DFT results

Crystal & Space group & expt. & Functional & Result \\
\hline
CaSn$_{3}$ & Pm$\bar{3}$m & - & r2SCAN & unscreened free-carrier plasma energy ħω_p 5.16 eV; energy of the lowest-lying plasmon 13.42 eV; plasmonic figure of merit −ε′/ε″ at 633 nm 1.6; α$_{s}$ (opaque sample) 17 %; light transmittance τ$_{v}$ of a 10 nm layer 18 %; average interband dielectric loss factor ε″ over the 800–2500 nm band 95 \\
Rb2NaPbF6 & I4/m & - & r2SCAN shifted to the HSE06 gap & n(0) 1.67; high-frequency dielectric constant 2.79; real part of the complex refractive index at 589 nm 1.41; Δn(λ → ∞) 0.087; optical birefringence at 589 nm 0.148; direct optical absorption onset E$_{onset}$ at 1 μm⁻¹ 1.54 eV \\
CaCrO$_{4}$ (calcium chromate) & Cmcm & CaCrO4 (I41/amd): density = 3.12 g/cm³, bulk modulus = 103.7 GPa (powder, energy-dispersive X-ray diffraction in a diamond anvil cell) & r2SCAN & shear modulus G 27.4 GPa; elastic modulus (E) 71.8 GPa; Poisson's ratio 0.31; density ρ 3.17 g/cc; bulk modulus (K) 62.3 GPa; universal anisotropy index (5G_V/G$_{R}$ + K$_{V}$/K$_{R}$ − 6) 3.1 \\
Ca$_{2}$Pd$_{2}$Ag & Immm & - & r2SCAN & density of states at the Fermi level 0.30 per eV per atom \\